First-principles data

[DFT (r2SCAN)] WTaNaO₆ (space group R3): ΔH_f = -2.57 eV/atom
[r2SCAN+rVV10] Ac₃O₃I₂Cl (space group P2₁/m), spin-restricted: G = 23.9 GPa, Young's modulus of elasticity = 57.8 GPa
[r2SCAN+rVV10] Mg₈O₉H₂ (space group P1̄): ΔH_f = -2.67 eV/atom
[r2SCAN+rVV10] SnTlSbO₆ (space group P4̄2₁m): ΔH_f = -1.48 eV/atom
[r2SCAN+rVV10] Mn₄LiP₃ (space group I4̄m2): current spin polarization along the optimal direction = 0.0 %, maximum altermagnetic spin splitting = 0.00 eV, average altermagnetic (AM) splitting of opposite-spin bands = 0.000 eV, energy by which the lowest altermagnetic ordering is favored over its best non-AM competitor = -15.4 meV per magnetic atom
[DD-r2SCANH with spin-orbit coupling] PtTl₂F₆ (space group Fm3̄m): calculated E_gap = 5.93 eV
[a test of r2SCAN's magnetic order (no splitting calculated)] RuAlO₄ (space group C2/m): average altermagnetic splitting ⟨ΔE⟩ from HSE06 = 0.000 eV
[hybrid DFT (HSE06)] CdSi₂Te (space group P222₁): calculated E_gap = 0.00 eV
[DFT (r2SCAN)] NiMg₂Ce (space group Cmcm): maximum local magnetic moment = 0.89 μB, spontaneous magnetization = 0.00 T, absolute value of the spin polarization at E_F = 11 %, energetic preference for ferromagnetism over the lowest-lying alternative ordering = -29 meV per magnetic atom
[r2SCAN+D4] lithium tetrahydroborate (LiBH₄) (space group Ama2): ΔH_f = -0.36 eV/atom; vs expt.: LiBH4 (Pnma): formation enthalpy -190.8 kJ/mol (298 K)
[r2SCAN+rVV10] Os₄LaNaP₄ (space group C2/m), spin-restricted: volume per atom = 17.2 Å³/atom
[DFT (r2SCAN)] ScYH₃ (space group Fd3̄m): volume per atom = 12.4 Å³/atom
[HSEsol] LaSeI (space group R3̄m): calculated smallest direct gap = 3.49 eV, calculated density = 5.06 g/cm³, energy above the convex hull of competing phases = 25 meV atom⁻¹
[DFT (r2SCAN)] SnPtY (space group P6̄m2): volume per atom = 22.1 Å³/atom
[DFT (PBE)] Cs₄SiSe₄ (space group I4̄2m): ΔH_f = -1.06 eV/atom
[DFT (r2SCAN)] W₂TiB₄C (space group P6₃/mmc): volume per atom = 9.0 Å³/atom
[DFT (r2SCAN)] MgKSb (space group P4/nmm): calculated density = 3.21 g/cm³, energy above the convex hull of competing phases = -125 meV atom⁻¹, cohesive energy E_c = 2.45 eV/atom
[DFT (r2SCAN)] Na5LuO4 (space group C2): calculated smallest direct gap = 2.35 eV
[r2SCAN+U] Cs2MnO4 (space group P-1): volume per atom = 21.4 Å³/atom; vs expt.: Cs2MnO4 (Pnma): volume 20.99 Å³/atom (diffraction)
[r2SCAN+rVV10] GdSbO4 (space group I41/a): compression modulus = 144 GPa
[hybrid DFT (HSE06)] PtRb₂Te₂ (space group Immm): calculated smallest direct gap = 2.30 eV
[r2SCAN+U] schafarzikite-type CoAs₂O₄: volume per atom = 14.2 Å³/atom
[DFT (PBE)] Ba3EuTe4 (space group Pm-3m): magnetic moment = 0.00 μB/atom
[DFT (r2SCAN)] LaMnO3 (space group Pnma): Fermi-level density of states = 0.10 per eV per atom